Computed values

When the (001) VW2 surface in I4/mmm (d_slab = 18.5 Å) is calculated with vdW-DF-cx, the work function φ is 4.46 eV.
We ran HSEsol on the (0001) surface of D024 TiPt3 in P63/mmc (6.7 Å film) and found that its work function φ is 5.37 eV. In experiments on TiPt3 (Pm-3m), the work function is 5.02 eV (single crystal, (111) face, ultraviolet photoelectron spectroscopy).
When the (100) AgCuZn2 surface in I-4m2 (d_slab = 5.6 Å) is calculated with PBEsol (remark: doubtful), the work function φ is 4.44 eV.
When the (10-10) Ge2Pd3SiTi3 surface in P-62m (d_slab = 5.7 Å) is calculated with HSEsol, the work function φ is 3.74 eV.
When the (10-11) As2LaMg2 surface in P-3m1 (d_slab = 10.0 Å) is calculated with HSE06, the work function φ is 4.46 eV.
When the (10-10) In3RuY2 surface in P63/mmc (d_slab = 10.0 Å) is calculated with HSE06, the work function φ is 3.46 eV.
When a (110) film of YScAgCu (about 10 Å thick) is calculated with PBEsol, the work function φ is 3.38 eV.
We ran SCAN+rVV10 on a thin (100)-oriented layer of ScTe4 (approximately 13 Å thick, with Se on the outermost Te sites) and found that its work function φ is 5.41 eV.